First-principles data

SbPO4 (I4_1) was studied in HSE06, where its calculated direct band gap equals 4.57 eV.
Cs2NiO3 (Cmcm) was studied in r2SCAN, where its calculated direct band gap equals 0.57 eV.
Cu2MgTiO4 (C2/c) was studied in HSE06, where its calculated direct band gap equals 2.80 eV.
Within r2SCAN, Li2PdF5 (Cc) is found to have a calculated direct band gap of 1.30 eV.
Within HSE06, Li5CaMgBi3 (Cm) is found to have a calculated direct band gap of 1.21 eV and a mass per unit volume of 4.89 g/cm3.
Cs2HgAuF6 (I4/mmm) was studied in r2SCAN, where its calculated direct band gap equals 1.19 eV.
RbK2AlF6 (Fm-3m) was studied in HSE06, where its calculated direct band gap equals 8.25 eV.
Rb2Be2O3 (R-3c) was studied in r²SCAN+rVV10, where its calculated direct band gap equals 2.66 eV.
Within PBE, Mn2VF6 (P4_2/mnm) is found to have a calculated direct band gap of 0.72 eV.
CsMnO2 (Pnma) was studied in HSE06, where its calculated direct band gap equals 0.49 eV, its mass per unit volume equals 4.78 g/cm3 and its decomposition energy ΔEd (compound minus competing phases) equals 171 meV/atom.
Within HSE06, Li5NS (P-6m2) is found to have a calculated direct band gap of 2.83 eV.
Within PBEsol, ZnTh2HfP2N8 (C2) is found to have a calculated direct band gap of 1.91 eV.
Within HSE06, chalcopyrite-ordered GaSb0.5As0.5 is found to have a calculated direct band gap of 0.97 eV. In experiments on GaSb0.5As0.5 (alloy, F-43m), the band gap is 0.81 eV.
Within HSE06, NbSe2I2 (C2/m) is found to have a calculated direct band gap of 1.91 eV.
ZnSiSb2 (I-42d) was studied in HSE06, where its calculated direct band gap equals 1.30 eV.
Within HSE06, orthorhombic LiGaS2 is found to have a calculated direct band gap of 4.30 eV. Experiment gives LiGaS2 (Pna21) an optical gap of 4.02 eV (at 80 K, from a Tauc plot of absorption, on a single crystal).
Within HSE06+D3, antifluorite K2ReBr6 (Fm-3m) is found to have a calculated direct band gap of 2.70 eV and a mass per unit volume of 4.63 g/cm3. Experimentally, K2ReBr6 (Fm-3m) has a density of 4.4 g/cm³ (J1_1 type, X-ray density).
Within HSE06, Tl2HgO2 (C2/m) is found to have a calculated direct band gap of 2.12 eV.
Within r²SCAN+rVV10, KAuBr2 (P21/c) is found to have a calculated direct band gap of 3.38 eV.
Within HSE06, Y3Cu3Sb4 (I-43d) is found to have a calculated direct band gap of 0.70 eV.
Al2CO (Pna2_1) was studied in HSE06, where its calculated direct band gap equals 4.42 eV.
BaZnO2 (P4/mmm) was studied in HSE06, where its calculated direct band gap equals 0.72 eV.
Within HSE06, In(OH)2F·H2O (P-1) is found to have a calculated direct band gap of 5.45 eV.
Mg2ZnBeTe4 (I-4) was studied in HSE06, where its calculated direct band gap equals 3.06 eV.